First-principles data

1. vanadium(III) oxide bromide (VOBr) [Pmmn], freestanding sheet, 2-layer-thick film: r2SCAN+rVV10 E<sub>vac</sub> − E<sub>VBM</sub> 5.41 eV
2. manganese(II) telluride (MnTe) [P6<sub>3</sub>/mmc]: DFT (PBEsol) (remark: not the ground state) density of electronic states g(E) within roughly 0.4 eV on either side of the Fermi level 1.022 states/eV per atom, spin polarization near the Fermi level -38.60 %, highest spin moment of any atom 3.490 Bohr magnetons; vs experiment: ordered moment 4.62 μB (for Mn, at 2 K, by neutron diffraction, on a single crystal)